First-principles data

Task: estimate the GGA-PBEsol result for HfSn2O6 [Cm].
Answer: mean atomic volume 13 Å^3/atom

Q: What does PBEsol+D3 give for Ni2In-type calcium hydride (initial structure: P63/mmc)?
A: The mean atomic volume is 10 Å^3/atom.
As measured, CaH2 (Pnma) has a volume of 12.23 Å³/atom (293 K, diffraction).

Q: What does LDA give for Br1 Cl2 Ga1 [#12]?
A: The mean atomic volume is 28 Å^3/atom.

Task: estimate the r²SCAN result for Mg6 S1 Se5 [#12].
Answer: mean atomic volume 20 Å^3/atom

Task: estimate the MS0 result for Ge1 Li2 S2 Se2 Sr1 [#5] (ε$_{biax}$ = -2% in the (001) plane).
Answer: mean atomic volume 22 Å^3/atom

Q: What does r²SCAN give for zinc-blende MgSe [F-43m]?
A: The mean atomic volume is 26 Å^3/atom.

Task: estimate the r²SCAN result for Hf3 Si2 [#127] (ε$_{biax}$ = -2% in the (110) plane).
Answer: mean atomic volume 17 Å^3/atom

Q: What does HSEsol give for Pt3Cu2Ge [Cmmm]?
A: The mean atomic volume is 14 Å^3/atom.

Q: What does vdW-DF3-opt2 give for Cs1 Mg1 Rb1 Se2 [#119]?
A: The mean atomic volume is 36 Å^3/atom.

Q: What does rVV10 give for Pt1 S3 Se1 Zr1 [#8]?
A: The mean atomic volume is 22 Å^3/atom.

Q: What does SevenNet-l3i5 (machine-learned potential) give for ordered Si$_{0.375}$Ge$_{0.625}$ [#25]?
A: The mean atomic volume is 22 Å^3/atom.

Q: What does HISS+SOC give for ordered In$_{2}$S$_{2}$Te$_{0.5}$Se$_{0.5}$ [#12]?
A: The mean atomic volume is 26 Å^3/atom.

Q: What does OFR2 give for CrB-type YSi [Cmcm] (+0.8% uniaxial strain along [100])?
A: The mean atomic volume is 21 Å^3/atom.

Task: estimate the HISS result for Hf2 Sb3 Sn1 [#115] (ε$_{biax}$ = +2.25% in the (100) plane).
Answer: mean atomic volume 24 Å^3/atom

Task: estimate the GGA-PBEsol result for Al2 As4 Ga3 In1 P2 [#1].
Answer: mean atomic volume 23 Å^3/atom

Q: What does r²SCAN give for Ge2HfO4 [P42/mbc]?
A: The mean atomic volume is 16 Å^3/atom.